Calculated properties

* Ti2FeH2 (space group I4/mmm): hybrid DFT (HSE06) cell volume per atom 9.2 Å³/atom
* trigonal sodium palladium carbide Na2PdC2 (space group P-3m1, No. 164), [0001] axis strained uniaxially by -3.6%: HSE12s computed VBM–CBM gap 1.48 eV [experimental value: unstrained Na2PdC2 (P-3m1): smallest direct gap = 2.09 eV (powder, diffuse reflectance)]
* trigonal titanium niobium tin carbide TiNbSnC (space group P-3m1, No. 164), with the lattice vectors of TiNbGaC: DFT (r2SCAN) phonon-limited basal-plane resistivity at 300 K 11.37 μΩ-cm, c-axis electron-phonon resistivity at 300 K 54.04 μΩ-cm, dimensionless electron–phonon coupling λel-ph 0.363, electron mean free path λ (300 K) 8.980 nm
* tetragonal Ti-Fe-Ni compound Ti8Fe3Ni (space group P422, No. 89), with the lattice vectors of Zr8Fe3Ni: DFT (PBEsol) DOS near EF (about ±0.4 eV) 1.478 states/eV per atom
* tetragonal manganese tin nitride MnSnN2 (space group I-42d, No. 122): PET-OMat-S (machine-learned potential) (remark: not the ground state) elastic modulus C44 67.48 GPa, Poisson's ratio (Hill) 0.343, vL (polycrystal) 5.637 km s⁻¹, vt (polycrystal) 2.755 km s⁻¹, ΘD (elastic) 377.6 K
* monoclinic Al-Cu compound Al2Cu (space group C2/m, No. 12): DFT (r2SCAN) resistivity ρ at 300 K 5.8 μΩ-cm [experimental value: Al2Cu (θ, body-centred tetragonal, I4/mcm): resistivity = 7 μΩ cm (293 K)]
* orthorhombic Al4As3Sb (space group Pmm2, No. 25), biaxial ε∥ = -0.5%, (001) plane: DFT (PBEsol) wavenumber of the lowest-lying optical phonon at the Brillouin zone centre (negative if imaginary) 63.58 1/cm, average κL at 300 K 35.99 W m⁻¹ K⁻¹, mean phonon thermal conductivity κph at 300 K, excluding phonon-isotope scattering 36.36 W m⁻¹ K⁻¹
* hexagonal La-Pd-Sn compound LaPdSn (space group P63/mmc, No. 194): hybrid DFT (HSE06) ΔHf -1.02 eV atom⁻¹